Calculated properties

Crystal & Symmetry & System & Theory & Remark & Result & experiment \\
\hline
(100)-oriented Mo$_{5}$C$_{2}$ surface & No. 15 & - & DFT (PBEsol) & - & surface energy 2.72 J m⁻² & - \\
Ca2InOsO6 & P21/c & - & hybrid DFT (HSE06) & - & calculated smallest valence-to-conduction band separation at the same k-point 2.42 eV & - \\
Y2HfO5 & Cmcm & - & HSE06 with spin-orbit coupling where it matters, over all directions & - & conduction-band effective mass 0.52 m_0 & - \\
BaCdCl4 & I41/a & - & r2SCAN+rVV10 & - & E$_{f}$ -2.20 eV per atom & - \\
Hg$_{2}$CuBSe$_{4}$ & No. 82 & - & r2SCAN+rVV10 & no self-trapped carrier was found & self-trapped hole (STH) binding energy 0.00 eV & - \\
Ga$_{4}$Ti$_{2}$Y & No. 139 & - & DFT (PBEsol) & - & V/N 17.1 Å³ per atom & volume 17.65 Å³/atom (diffraction) \\
Nb3Fe8Pt & R3m & - & DFT (r2SCAN) & - & largest site-resolved magnetic moment 2.55 μ_B; μ$_{0M}$ 1.24 T; magnitude of the spin polarization at the Fermi level 2 %; E(lowest non-FM order) − E(FM) 58 meV per magnetic atom & - \\
orthorhombic SnZnN$_{2}$ & No. 33 & - & DFT (r2SCAN) & - & ρ 6.52 g cm⁻³; energy relative to competing phases -69 meV per atom; atomization energy per atom 3.64 eV per atom & - \\
(100)-oriented Bi$_{4}$Au$_{3}$Sm$_{3}$ surface & No. 220 & - & r2SCAN+rVV10 & - & surface energy 1.13 J m⁻² & - \\
(010)-oriented Ce$_{2}$Te$_{5}$ surface & No. 63 & - & r2SCAN+rVV10 & - & workfunction 5.12 eV & - \\
(100)-oriented Cu$_{2}$RbSb$_{2}$ surface & No. 12 & - & DFT (r2SCAN) & - & r²SCAN adsorption energy of H$_{2}$O -0.60 eV; r²SCAN adsorption energy of NH$_{3}$ -0.43 eV; adsorption energy of H$_{2}$O relative to that of NH$_{3}$ at the r²SCAN level -0.163 eV & - \\
CsCl-type CdGd & No. 221 & - & DFT (r2SCAN) & - & V/N 26.5 Å³ per atom & - \\
TmKBr$_{4}$ & No. 15 & - & r2SCAN+rVV10 & - & V/N 41.5 Å³ per atom & - \\
Zr$_{7}$Sr$_{2}$O$_{16}$ & No. 148 & - & DFT (r2SCAN) & - & E$_{f}$ -3.69 eV per atom & - \\
(10$\bar{1}$0)-oriented NiMoP surface & No. 189 & spin-restricted & DFT (r2SCAN) & - & workfunction 4.20 eV & - \\
Mn4Al11 & P-1 & (001) surface & DFT (r2SCAN) & on (001), next to Al and Mn & r²SCAN co-adsorption energy of adjacent H$_{2}$ fragments -0.52 eV & - \\
(301)-oriented AlPd$_{8}$ surface & No. 139 & - & DFT (r2SCAN) & - & workfunction 5.06 eV & - \\
NiTeO$_{3}$ & No. 62 & - & r2SCAN+U (on a learned potential's structures, which DFT didn't relax again where its forces were small, with any size correction from that potential's own relaxations) & - & lowest energy barrier for long-range migration of interstitial Cu 0.624 eV & - \\
Hf$_{2}$Sc$_{3}$Sb$_{3}$ & No. 63 & - & DFT (r2SCAN) & - & mean surface energy of the equilibrium morphology 0.85 J m⁻²; area fraction of the dominant facet family in the Wulff shape 53 %; equilibrium crystal shape (ECS) flatness 1.56; equilibrium crystal shape (ECS) elongation 1.01; Wulff shape sphericity Ψ 0.84; formation energy of a 5 nm nanoparticle -0.668 eV per atom & - \\
Sc2HfS4 & Cmmm & - & DFT (r2SCAN) & - & G 55 GPa; elastic modulus 134 GPa & - \\
BiLiSi$_{2}$O$_{6}$ & No. 15 & - & DD-r2SCANH with spin-orbit coupling & - & calculated bandgap 5.99 eV & - \\
NiZrGe & No. 62 & - & DFT (r2SCAN) & - & mean surface energy of the equilibrium morphology 1.942 J m⁻²; area fraction of the dominant facet family in the Wulff shape 20 %; equilibrium crystal shape (ECS) flatness 1.06; equilibrium crystal shape (ECS) elongation 1.04; Wulff shape sphericity Ψ 0.95; formation energy of a 5 nm nanoparticle -0.585 eV per atom & - \\
CdGa2SnO6 & R3 & - & DFT (r2SCAN) & - & total magnetic moment per atom 0.00 μB/atom & - \\
LiNb2Te4 & P3m1 & - & DFT (r2SCAN) & - & largest site-resolved magnetic moment 0.37 μ_B; μ$_{0M}$ 0.02 T; magnitude of the spin polarization at the Fermi level 26 % & - \\